Simulation summary

ordered Cs0.8K0.2F in I4/m by r2SCAN -> formation energy from the elements -2.9 eV atom⁻¹
LaScAs2 in R-3m by PBE -> N(EF) divided by the mean N(E) on the emptier side 0.37, emptier-side mean DOS ⟨N(E)⟩ 0.34 per eV per atom
Li3NiAs2 in Pn-3m by PBE -> magnetization M 0.0 Bohr magnetons per atom
gallium antimonide by r2SCAN -> density 5.52 g/cc, decomposition energy (negative if stable) -235 meV per atom, cohesive energy of the solid 2.93 eV atom⁻¹ [experimental value: density 5.614 g/cm³ (zincblende), cohesive energy 3 eV per atom (zincblende)]
Li2CuO2 in C2/m by constrained RPA (on r2SCAN's bands without spin) -> energy cost of moving an electron between two ions divided by the hopping broadening of its orbitals 4.70, U_cRPA/W for the frontier d states 3.82, U_cRPA (frontier d bands) 4.1 eV
YV2Al4 in I4/mmm by r2SCAN -> modulus of rigidity 89 GPa, E 213 GPa
Cs2NaMnCl6 in I4/mmm by r2SCAN+U -> V/N 28 Å^3/atom
Hg2PtI6 in P-1 by optB86b-vdW -> magnetization M 0.0 Bohr magnetons per atom
hollandite KRu4O8 by PBE -> density 6.06 g/cc, decomposition energy (negative if stable) 0 meV per atom, cohesive energy of the solid 5.14 eV atom⁻¹, DOS at EF 0.30 per eV per atom
BaLaMn2O6 in R-3 by PBE+U -> calculated Eg^dir 1.23 eV
copper hydroxyfluoride in P2_1/c by r2SCAN+rVV10 -> density 4.29 g/cc, decomposition energy (negative if stable) -13 meV per atom, cohesive energy of the solid 3.88 eV atom⁻¹
Ca2(OH)4·3H2O in C2, compare: mixture by PBEsol -> Eg (PBEsol) 4.93 eV
sodium thallide in P6_3/mmc by r2SCAN -> formation energy from the elements -0.1 eV atom⁻¹ [experimental value: NaTl (Fd-3m): formation enthalpy -33.08 kJ/mol, or -0.1714 eV/atom (298 K)]
NaCl-type samarium bismuthide by the Hubbard-I limit (on PBEsol, with multiplets scaled to measurement) -> energy of the unoccupied 4f level above the Fermi level 1.20 eV, mean lanthanide oxidation state in the Hubbard-I limit 3
LiAuC2 in P-6m2 by r2SCAN -> density 5.86 g/cc, decomposition energy (negative if stable) 450 meV per atom, cohesive energy of the solid 4.87 eV atom⁻¹
NaVCl3 in Cmcm by r2SCAN+U -> formation energy from the elements -1.7 eV atom⁻¹
RbSrAlF6 in F-43m by r2SCAN -> V/N 14 Å^3/atom
RbPbGaO4 in I-4 by HSE06 -> magnetization M 0.0 Bohr magnetons per atom
BaCd2As2 in I4/mmm by r2SCAN+rVV10 -> magnetization M 0.0 Bohr magnetons per atom
MnFe2F6 in P4_2/mnm by r2SCAN+U -> magnetization M 0.0 Bohr magnetons per atom
NaNi3GaO5 in R3m by r2SCAN -> V/N 10 Å^3/atom
BaAlBO4 in R3 by r2SCAN -> V/N 14 Å^3/atom
Na3Cu2OsO6 in C2/m by r2SCAN -> maximum atomic magnetic moment μ_max 1.31 Bohr magnetons, Js 0.00 T, energetic preference for ferromagnetism over the lowest-lying alternative ordering -59.3 meV per magnetic atom
NaPd in P6_3/mmc by r2SCAN -> modulus of rigidity 19 GPa, E 50 GPa